Computed values

According to PET-MAD-S 1.6 (machine-learned potential), ThGe2 in Cmcm has a volume of 23.5 Å³/atom.
According to PBE+U, the (100) facet of ordered Hf0.5Ti0.5O2 in C2/m, No. 12 (10.0 Å slab) (remark: doubtful: it includes the strain energy of another functional's geometry) has a surface energy of 1.19 J/m2.
At the PBEsol level, TiBiFe2O6 in R3 (remark: not the ground state) shows a largest spin moment on one atom of 3.498 μB.
According to LDA, In6Se5S in Cm, No. 8 has a hole mass (harmonic mean over directions) of 0.114 m_e.
At the LDA level, the (10-10) facet of CaGa2 intermetallic in P63/mmc, No. 194 (11.5 Å slab) (remark: doubtful: the cells may differ in a second way, such as a distortion that only some of them made, so their differences needn't come from the stated change) shows a work function of 4.18 eV.
According to HSE06, TaVMoWO11 in R3m, No. 160 (remark: doubtful: it includes the strain energy of another functional's geometry) has an energy of mixing from TaVMo2O11 and TaVW2O11 in the R3m structure of -0.567 meV/atom.
According to PBE, the (110) facet of VTaC2 (vanadium tantalum carbide) in P4/mmm, No. 123 (6.5 Å slab) has a mean distance to the nearest neighbour of 2.101 Å, a distance between the film's outermost nuclei of 4.501 Å and a shortest distance between two atoms of 1.985 Å.
At the PBEsol level, ZrW3O8 (zirconium tungsten oxide) in P1, No. 1 shows a volume of 10.5 Å³/atom.
According to revPBE, a neutral vacancy on the Ti sublattice (VTi) (site 2 of 2) in PbTi4P6O24 in R-3, No. 148 (35-atom host supercell) has a net spin moment of the cell of 4 μB and a largest spin moment on one atom of 0.565 μB.
According to LDA, the (11-20) surface of NiZnInSb in P3m1 (8.5 Å film) (remark: doubtful: it includes the strain energy of another functional's geometry) has a surface energy of 1.07 J/m2.
According to PBE, FeNiB2 in Pmn21 has a volume of 7.9 Å³/atom.
At the PBE level, the (010) facet of In2AlP2Sb in Imm2, No. 44 (6.4 Å slab) shows a calculated band gap of 0.00 eV.
According to PBEsol, a neutral Sn antisite on the Ru site (SnRu) in Heusler Ru2FeSn (pure-element reservoirs, 32-atom supercell) has a formation energy of 1.92 eV.
At the HSEsol level, the (001) surface of Cu2GaAlO4 in Pnnm (4.4 Å film) shows a calculated band gap of 2.26 eV. Experimentally, bulk CuAl0.5Ga0.5O2 (alloy, R-3m) has a band gap of 2.84 eV (optical absorption).
According to revTPSS, the (001) surface of rock-salt LiCl in Fm-3m (10.1 Å film) has an ionization energy of 7.13 eV.
According to PBE, the (100) facet of InGa2PAs2 in Imm2, No. 44 (8.1 Å slab) (remark: doubtful: it includes the strain energy of another functional's geometry) has a surface energy of 0.52 J/m2.
According to PBE, O substituting for B (OB) in YB2C2 in C2/m, No. 12 (1 out of 12) has a substitution energy of 1.10 eV.
At the LAK level, In substituting for Al in AlBN2 in P-4m2 (1 in 8) (remark: doubtful: it includes the strain energy of another functional's geometry) shows a substitution energy of 4.99 eV.
At the PBEsol level, O substituting for B (OB) (site 1 of 2) in rhombohedral molybdenum diboride (1 out of 16) shows a lattice constant a of 3.015 Å, a lattice constant c of 20.84 Å, a mean distance from the doped site to its 3 nearest neighbours of 2.120 Å and a change in volume per atom of 1.051 %.
At the LDA level, a (10-10) slab of gallium monoarsenide (approximately 10 Å thick, with P on the outermost As sites) shows a mean distance to the nearest neighbour of 2.354 Å, a height between the outermost atoms of 8.126 Å and a distance from a replaced site to the nearest atom of the rest of the film of 2.245 Å.
At the WC level, the (001) surface of rock-salt AgCl in Fm-3m (22.2 Å film) (remark: doubtful: it includes the strain energy of another functional's geometry) shows a surface energy of 0.22 J/m2.
According to PET-OMat-S+D3(BJ) (machine-learned potential), ordered In0.5Ga0.5N in P-4m2, No. 115 has an energy of mixing from InN and GaN in the F-43m structure of 45.66 meV/atom.
According to PBEsol, a neutral In antisite on the Zn site (InZn) in indium gallium zinc oxide in R3m, No. 160 (pure-element reservoirs, 28-atom supercell) has a formation energy of 0.82 eV.
At the PBEsol level, the (11-20) facet of hexagonal lanthanum oxysulphide (8.0 Å slab) shows a mean distance to the nearest neighbour of 2.408 Å, a distance between the film's outermost nuclei of 6.117 Å and a shortest distance between two atoms of 2.258 Å.
At the LDA level, a two-dimensional (2D) nanosheet of rhombohedral germanium(II) selenide (thickness 1 layer) (remark: doubtful) shows an electron affinity of 3.99 eV. Measurements on GeSe (Pnma) find an electron affinity of 4.27 eV (ionisation energy less the band gap).
At the r2SCAN+D3(BJ) level, PAsO4 in Pnma, No. 62 shows a lattice constant a of 8.299 Å, a lattice constant b of 5.035 Å, a lattice constant c of 7.115 Å, a density of 3.796 g/cm³, a mean distance to the nearest neighbour of 1.576 Å and a mean spacing of the layers of 4.149 Å. In experiments on PAsO4 (Pnma), a = 8.431, b = 5.023, c = 7.204 Å (diffraction, on the paper's own axes).
At the PBE level, ordered Mo0.5W0.5PO5 in P4mm, No. 99 (remark: doubtful: the run may have ended in a false, metastable or unconverged electronic or spin state) shows a largest spin moment on one atom of 0.000 μB.
According to HSEsol, wurtzite indium mononitride in P63mc, No. 186 has a calculated smallest direct gap of 0.690 eV. As measured, InN (P63mc) has a band gap of 0.7 eV (photoluminescence).
At the PBE level, the (010) facet of ordered NbAs0.5P0.5 in Imm2, No. 44 (5.1 Å slab) shows a calculated band gap of 0.00 eV.
At the PBE level, a neutral vacancy on the O sublattice (VO) (next to 2 Sc and 1 Ta) in scandium orthotantalate in I41md, No. 109 (pure-element reservoirs, 36-atom supercell) shows a formation energy of 6.56 eV.
At the rev-vdW-DF2 level, the (10-10) surface of KSnAs in P63mc (7.1 Å film) shows an electron affinity of 2.81 eV.
According to PBEsol+D3(BJ), the (100) facet of In3PAs2 in I-4m2, No. 119 (8.5 Å slab) has a calculated smallest direct gap of 0.908 eV. Experimentally, bulk In3PAs2 (alloy, F-43m) has a band gap of 0.7 eV (0 K, transmission edge and photoluminescence).